First-principles data

At the DFT (r2SCAN) level, Ir2AlO6 in P21/c, no. 14 shows a total magnetic moment per atom of 0.00 Bohr magnetons per atom.
At the r2SCAN+rVV10 level, Sc6AgNaI12 in R-3, no. 148 shows a calculated bandgap energy of 0.52 eV.
According to hybrid DFT (HSE06), W3LiO9F in Cc, no. 9 has a calculated bandgap energy of 3.72 eV.
At the r2SCAN+U level, MoCuO4 in C2/c, no. 15 shows a heat of formation of -1.51 eV atom⁻¹. Experiment gives MoCuO4 (P-1) a formation enthalpy of -225 kcal/mol, or -1.63 eV/atom (298 K).
According to DFT (r2SCAN), VNa3O4 in I-42m, no. 121 has a heat of formation of -2.32 eV atom⁻¹. As measured, VNa3O4 (phase not stated) has a formation enthalpy of -1757 kJ/mol.
At the hybrid DFT (HSE06) level, VK2CsSe4 in Pnma, no. 62 shows a calculated smallest direct band-gap energy E_g,dir of 2.12 eV and a calculated electronic band gap E_g with SOC included of 2.10 eV.
According to DFT (r2SCAN), Nb3BiNa12O16 in R3m, no. 160 has an incompressibility of 70 GPa.
According to DFT (r2SCAN), Zn4P6N12S in I-43m, no. 217 has a shear modulus of 87 GPa and a Young modulus of 223 GPa.
According to DFT (r2SCAN), Al12Ba3S20 (010) in P21, no. 4 has a surface energy of 0.42 J/m2.
According to DFT (r2SCAN), Tc2TaHf in Fm-3m, no. 225 has an atomic volume of 16.5 A^3/atom.
According to r2SCAN+rVV10, cooperite (PtS) has an atomic volume of 18.5 A^3/atom. Experiment gives PtS (P42/mmc) a volume of 18.36 Å³/atom (diffraction).
According to HSE06 with spin-orbit coupling where it matters, at 300 K, AgBe2AlTe4 in Pmn21 (carriers: holes) has a m*_DOS,h (HSE06) of 0.46 m0.
According to RPBE against the same mixture relaxed again, Ho14Si4As13 in P-3m1, no. 164 (compare: mixture) has a ΔE_RPBE vs. competing-phase mixture of 35 meV atom⁻¹.
At the DFT (r2SCAN) level, Ga2Au3Ag3Cu in P-62m, no. 189 shows a crystal density of 12.60 g/cm^3, a crystal binding energy relative to isolated atoms of 3.24 eV atom⁻¹ and a D(E_F) of 0.234 per eV per atom.
At the the study of a defect (r2SCAN, against HSE06's band edges, with one trapped carrier's self-interaction removed) level, Ge on As's site in CsAlAs2S5 in P1 shows a dopant formation energy at mid-gap of 0.91 eV.
At the DFT (r2SCAN) level, InSc3Pt4O14 in R-3m, no. 166 shows a total magnetic moment per atom of 0.00 Bohr magnetons per atom.
According to r2SCAN+rVV10, Sn3Pb2CuNi4Zr3Sc2Li in I-4m2, no. 119 has a total magnetic moment per atom of 0.00 Bohr magnetons per atom.
According to DFT (r2SCAN), Mg6B14O26(SO4) in R3 has an equilibrium crystal shape (ECS) flatness of 1.
According to DFT (r2SCAN), Ga8Co9Sb2 in C2/m, no. 12 has a total magnetic moment per atom of 0.00 Bohr magnetons per atom.
According to DFT (r2SCAN), Sc3BO6 in Pnma, no. 62 has an atomic volume of 10.8 A^3/atom.
According to PBE0, Ag3CrF6 in R-3c has a calculated smallest direct band-gap energy E_g,dir of 4.05 eV and a crystal density of 5.31 g/cm^3.
At the DFT (r2SCAN) level, a V_Fe[0] center in AlFeIr2 in Fm-3m, no. 225 (Fe-rich conditions) shows an E_form of 0.44 eV.
According to DFT (r2SCAN), Zr5N2 in C2/c, no. 15 has a heat of formation of -1.17 eV atom⁻¹.
At the DFT (r2SCAN) level, Al3GaPd4 (10-11) in R3, no. 146 (slab: large) shows an E_ad of C using r²SCAN of 3.85 eV, a ΔE_CH3* (r2SCAN) of 0.57 eV and a difference in adsorption energy (C minus CH3) at the r2SCAN level of 3.27 eV.
At the DFT (r2SCAN) level, the (01-12) surface of Al2F7 in R3m shows a surface energy of 0.80 J/m2.
According to DFT (r2SCAN), Rh2Ru2SrBaAs4 (001) in P-4m2, no. 115 has a vacuum work function of 1.54 eV.
According to DFT (r2SCAN), Tl3InZr2O10 in P-1 has a shear modulus of 52 GPa and a Young modulus of 139 GPa.
At the r2SCANh level, In15AuLa16O48 in P-1, no. 2 shows a calculated bandgap energy of 2.40 eV.
At the r2SCAN+rVV10 level, Rh2Ge3Te3 (10-11) in R-3, no. 148 shows a vacuum work function of 4.74 eV.
According to DFT (PBEsol), HfNb4C3NH in Cm, no. 8 has an atomic volume of 10.9 A^3/atom.
According to r2SCAN+D4, HgF2 in P-3m1, no. 164 has a calculated smallest direct band-gap energy E_g,dir of 1.53 eV and a calculated electronic band gap E_g with SOC included of 1.01 eV.
According to G0W0@r2SCAN (with r2SCAN's spin-orbit coupling added), SrNa2GeS4 in I-42m, no. 121 has a calculated smallest direct gap from G0W0 with spin-orbit coupling of 4.60 eV and a calculated minimum direct gap minus fundamental gap from G0W0 with spin-orbit coupling of 0.00 eV.